Computed values

Compound & Symmetry & Case & Functional & Volume [Å³ per atom] & observed \\
\hline
Eu2FeH6 & Fm-3m & - & N12 & 10.2 & - \\
BaZn2PtAu & I4mm & - & r2SCAN+SOC & 21.7 & - \\
Ru2GeZn & P4/mmm & - & DFT (LDA) & 13.1 & - \\
MgLu2GeO6 & R3 & - & SevenNet-0+D3(BJ) (machine-learned potential) & 11.2 & - \\
Ba2Ag2SeTeBr2 & P4mm & - & DFT (r2SCAN) & 29.8 & - \\
PbSi3CGe3 & Pmm2 & +3.6% biaxial strain in the (100) plane & hybrid DFT (HSE06) & 21.5 & - \\
Cu2ZnSnS4 & I-42m & - & DFT (r2SCAN) & 19.8 & Cu2ZnSnS4 (I-4): volume = 20.02 Å³/atom (293 K, diffraction) \\
Sb4Se3 & R-3m & -2% axial strain in the [1-100] direction & MACE-MPA-0+D3(BJ) (machine-learned potential) & 27.0 & - \\
V2CuGa & P4/mmm & - & HISS & 12.8 & - \\
LuTaO4 & Cmc21 & - & DFT (r2SCAN) & 13.0 & LuTaO4 (P2/c): volume = 11.92 Å³/atom (diffraction) \\
L21 TaRu2Al & - & - & BEEF-vdW & 14.9 & - \\
Sc4As3S & Cmmm & +1% biaxial strain in the (001) plane & r2SCAN+SOC & 20.1 & - \\
MgAg2GeSe4 & I-4 & +1.6% uniaxial strain along [100] & r2SCAN+D3(BJ)-ATM & 25.6 & - \\
Ag2Cu2InSn & I4mm & - & DFT (r2SCAN) & 18.1 & - \\
PbCd2SeTe2 & Cm & -1.5% axial strain in the [010] direction & PET-OMAD-S (machine-learned potential) & 35.1 & - \\
In4NSbAs2 & Pmm2 & - & DFT (PBEsol) & 25.6 & - \\
Zr2SnS6 & C2/m & - & vdW-DF3-opt1 & 22.6 & - \\
Ca2BiSb2 & Immm & - & rMS-RPBEl & 31.2 & - \\
W3Rh & Pm-3m & - & SCAN & 15.0 & - \\
Mo2C & P-3m1 & - & SevenNet-l3i5 (machine-learned potential) & 12.7 & - \\
W2SiP & P4mm & - & DFT (PBEsol) & 13.7 & - \\
Sc3Sb2Se & P-3m1 & - & PET-OMat-S (machine-learned potential) & 23.9 & - \\
Ta2TiCo9 & P-3m1 & - & EAM (force field) & 12.5 & - \\
TiNb3C3 & R3m & - & DFT (r2SCAN) & 12.3 & - \\
FeCo2AlC & P4/mmm & +1% biaxial strain in the (100) plane & DFT (r2SCAN) & 10.7 & - \\
RhPd5 & P4/mmm & - & TM & 14.5 & - \\
Rb2BiIO6 & Fm-3m & - & PBE0 & 15.0 & - \\
NaCu2Ag3Cl6 & C2 & - & GFN1-xTB (tight binding) & 24.5 & - \\
TaAgAl2 & P4/mmm & - & DFT (PBEsol) & 16.1 & - \\
Ga4P2BiSb & P-4m2 & - & DFT (PBEsol) & 24.7 & - \\
ZrCoSi2 & R-3m & - & DFT (r2SCAN) & 14.4 & - \\
Na2Li2SSe & P4mm & - & DFT (r2SCAN) & 18.6 & - \\